Computed values

| Crystal | Space group | Case | measured | Functional | Remark | Result |
|---|---|---|---|---|---|---|
| CuPd | P4/mmm, #123 | with the lattice vectors of AuCu | unstrained CuPd (Pm-3m): band gap 0 eV (metallic, no gap) | WC | - | calculated energy gap 0.00 eV |
| O8ScSe2Tl | P-3m1, #164 | - | - | MS0 | doubtful | hole effective mass mh* harmonically averaged over directions 3.309 mₑ |
| Sc2ZrTiCo4 | P4/mmm | - | - | r2SCAN meta-GGA | doubtful | calculated energy gap 0.00 eV |
| AlSc7N8 | R-3m | - | - | r2SCAN meta-GGA | - | formation enthalpy -2.09 eV atom⁻¹ |
| Ta3Ti2V3 | Immm, #71 | under 10 GPa | - | r2SCAN meta-GGA | - | electronic DOS in a window of about ±0.2 eV centered on the Fermi energy 1.400 states/eV per atom |
| Sr3Mg2Cu2As4 | P-3m1 | - | - | r2SCAN+rVV10 | - | hole effective mass mh* harmonically averaged over directions 0.158 mₑ |
| AgCu2GaSe4 | I-42m, #121 | - | - | PET-OMat-S (machine-learned potential) | - | cell volume per atom 23.0 Å³ per atom |
| alpha-cristobalite SiO2 | P41212 | +2.25% shear strain between [001] and [100] | unstrained SiO2 (P42/mnm): optical gap 8.75 eV (single crystal, 290 K, optical absorption threshold) | sX-LDA | - | calculated minimum vertical band gap 7.075 eV; hole effective mass mh* harmonically averaged over directions 1.865 mₑ |
| Sn3Si4Ge7 | R3m | R3m order with 29% unlike pairs | - | LAK | - | cell volume per atom 25.6 Å³ per atom |
| InNi4 | Immm, #71 | with the lattice vectors of PtNi4 | - | PBEsol+DMFT | - | calculated energy gap 0.00 eV |
| S3Zr | P2_1/m, #11 | +4.5% shear, axes [001] and [010] | - | HSE06+D3 | - | mean distance to the closest neighbouring atom 2.319 Å; minimum first-shell distance around Zr 2.591 Å; distance from zirconium to the furthest atom in its first coordination sphere 2.714 Å |
| C4H5N3O5 | P-1, #2 | -1.2% equibiaxial strain in (001) | unstrained C4H5N3O5 (P-1): volume 9.84 Å³/atom (170 K, diffraction) | HSE06+D3(BJ) | - | cell volume per atom 9.8 Å³ per atom |
| Al2LuPt2 | P4/nmm, #129 | with the lattice vectors of LaPt2Al2 | - | DFT (PBEsol) | - | mean distance to the closest neighbouring atom 2.650 Å; mean bond length between the Lu site and its 16 nearest neighbours 3.319 Å |
| FePd4V | Cmmm, #65 | - | - | r2SCAN meta-GGA | doubtful | cell volume per atom 14.3 Å³ per atom |
| BaSiZn2 | Cmcm, #63 | - | - | HSEsol | - | cell volume per atom 22.4 Å³ per atom |
| Mo3Re5 | P4/mmm, #123 | with the lattice vectors of Mo3Cr5 | - | LDA (VWN) | - | electronic DOS in a window of about ±0.2 eV centered on the Fermi energy 0.790 states/eV per atom |
| TeSbCl | P3m1 | - | - | HSE06+D3 | - | single-crystal elastic constant C33 19.56 GPa; single-crystal elastic constant C44 6.71 GPa; Poisson's ratio from the Hill-averaged bulk and shear moduli 0.243 |
| V2ReAl | P42/mmc | - | - | PET-OMat-S (machine-learned potential) | - | single-crystal elastic constant C44 79.74 GPa; Poisson's ratio from the Hill-averaged bulk and shear moduli 0.301; polycrystalline longitudinal sound velocity 5.875 km/s; shear sound speed (polycrystalline) 3.137 km/s; Debye temperature derived from elastic moduli 432.7 K |
| C6CrSi4Zr | Pmm2, #25 | uniaxially strained by -2% along [001] | - | PBEsol+DMFT | - | calculated energy gap 0.00 eV |
| Al2Co3Cu2Pt | Pmmm, #47 | with the lattice vectors of Ir2Co3PtAl2 | - | HSE06 hybrid DFT | - | electronic DOS in a window of about ±0.2 eV centered on the Fermi energy 0.366 states/eV per atom; near-EF spin polarization -26.14 %; maximum spin magnetic moment on a single atom 2.015 μB |
| Sc2Ni6B | Fm-3m | +1.6% uniaxial strain along [110] | - | PET-OMat-S (machine-learned potential) | - | cell volume per atom 12.1 Å³ per atom |
| Zr3C | P6322 | - | - | r2SCAN meta-GGA | doubtful: the average over energy may be far from the value at the Fermi level itself, and can even change the other way | electronic DOS in a window of about ±0.2 eV centered on the Fermi energy 0.833 states/eV per atom |
| C8H10ClNO | P-1, #2 | - | - | DFT-LDA | - | CBM effective mass 3.31 mₑ |
| β-BeO | - | +1% equibiaxial strain in (001) | unstrained BeO (P63mc): electronic permittivity 2.95 (square of refractive index), size of the birefringence 0.014 (single crystal); unstrained BeO (hexagonal, P63mc): refractive index 1.72 (at 589 nm) | DFT (PBEsol) | - | lowest optical phonon frequency at Γ (imaginary shown as negative) 186.1 cm-1; ⟨ε∞⟩ 3.046; n∞ (orientational average) 1.745; optical birefringence (extraordinary minus ordinary) -0.020 |